formula, space group, system, theory, result, experiment
cristobalite-type BPO4, I-4, "Si substituting for P, 1 in 5", r2SCAN, lattice parameter a 4.382 Å; cell parameter along the c axis 6.758 Å; ⟨d⟩ from the doped site to its 4 NNs 1.613 Å; ΔV_atom/V_atom 2.717 %, -
Ge3C, R3m, -, PBEsol, lattice parameter a 3.608 Å; cell parameter along the c axis 18.28 Å; calculated density 5.558 g/cm3; mean distance to the closest neighbouring atom 2.125 Å; minimum distance between any two atoms 1.999 Å, -
hcp Au, P63/mmc, -, PBE, lattice parameter a 2.909 Å; cell parameter along the c axis 4.904 Å, "a = 2.9, c = 4.88 Å (diffraction)"
Pt2GeSi, Pmc21, -, PBE, lattice parameter a 3.683 Å; unit cell dimension b 6.092 Å; cell parameter along the c axis 5.742 Å; calculated density 12.65 g/cm3; mean distance to the closest neighbouring atom 2.449 Å; minimum distance between any two atoms 2.404 Å, -
LaY2AlO6, R3, "point defect Sr(Y) (site 1 of 2), 1 in 6", r2SCAN, lattice parameter a 5.700 Å; cell parameter along the c axis 14.54 Å; ⟨d⟩ from the doped site to its 6 NNs 2.498 Å; ΔV_atom/V_atom 0.665 %, -
CoAuCu2Sn4, P3m1, "point defect In(Sn) (next to 3 Co and 3 Cu), 6.25% In", PBE, lattice parameter a 4.128 Å; cell parameter along the c axis 10.66 Å; ⟨d⟩ from the doped site to its 6 NNs 2.731 Å; ΔV_atom/V_atom 0.100 %, -
Ti3Se2Te4, P3m1, "point defect S(Se) (site 1 of 2), 1 in 8", PBE+D3(BJ), lattice parameter a 3.616 Å; cell parameter along the c axis 18.75 Å; ⟨d⟩ from the doped site to its 3 NNs 2.404 Å; ΔV_atom/V_atom -0.328 %, -
MgCdS2, R3m, "point defect As(S) (next to 1 Cd and 3 Mg), 1 in 14", PBEsol, lattice parameter a 4.105 Å; cell parameter along the c axis 19.67 Å; ⟨d⟩ from the doped site to its 4 NNs 2.604 Å; ΔV_atom/V_atom 1.207 %, -